## HfPdNiAl (F-43m)
MACE-MPA-0 (machine-learned potential) results
lowest optical phonon at the zone centre (negative if imaginary): 90.45 cm⁻¹

## tetragonal Cu8Ru (I4/mmm)
PET-OMat-S (machine-learned potential) results
bulk modulus: 154 GPa

## monoclinic CdI3 (C2), (100) biaxial strain, ε∥ = +2.4%, ε⊥ = 0
PBEsol results
remark: doubtful
mean electron effective mass: 0.71 electron masses

## tetragonal CuScTe2 (I-42d)
PBEsol results
theoretical band gap: 0.95 eV

## trigonal PtSe6SnTi (P312), pressure: 2 GPa
B3LYP results
remark: doubtful
theoretical band gap: 0.85 eV

## tetragonal PdTaV (P4mm)
PBEsol results
density of states within about 0.2 eV of the Fermi level: 0.906 states/eV per atom

## cubic triiron tetraselenide (Fd-3m)
r2SCAN results
remark: not the ground state
volume: 20.3 Å³ per atom
experimental value: Fe3Se4 (C2/m): volume = 17.70 Å³/atom (diffraction)

## tetragonal Co2GeRu2Si (P4mm), constrained to the Co2Ni2GeSi lattice
HISS results
theoretical band gap: 0.00 eV

## Ti3Cr5 (Im-3m)
AM05 results
density of states within about 0.2 eV of the Fermi level: 1.451 states/eV per atom
spin polarisation near the Fermi level: -25.15 %
largest spin moment on one atom: 0.613 μB

## TaMoCo5Pt (P4/mmm), on the lattice of TaMoCo5Ni
LDA results
density of states within about 0.2 eV of the Fermi level: 0.882 states/eV per atom
largest spin moment on one atom: 0.000 μB

## monoclinic Ca2N3PSnTi (Pm)
BLYP results
remark: doubtful: the gap is so narrow that the bands may be crossed or inverted
theoretical band gap: 0.11 eV

## monoclinic CoS5U2 (C2/c), biaxially strained by +3% in the (001) plane
r2SCAN results
density of states within about 0.4 eV of the Fermi level: 0.543 states/eV per atom
spin polarisation near the Fermi level: 92.50 %
largest spin moment on one atom: 1.931 μB

## CdAlSbSe (R3m)
PBEsol results
lattice constant a: 4.335 Å
lattice constant c: 21.10 Å
density: 4.934 g/cm³
mean distance to the nearest neighbour: 2.550 Å

## tetragonal germanium tetraiodide (I-42m)
N12-SX results
theoretical band gap: 2.54 eV

## hexagonal CScSeY (P6_3mc)
r2SCAN results
remark: doubtful: the gap is so narrow that the bands may be crossed or inverted
theoretical band gap: 0.03 eV

## monoclinic MgNi2O3 (C2/m)
r2SCAN results
remark: doubtful: two programs disagree under PBEsol
formation energy: -1.79 eV per atom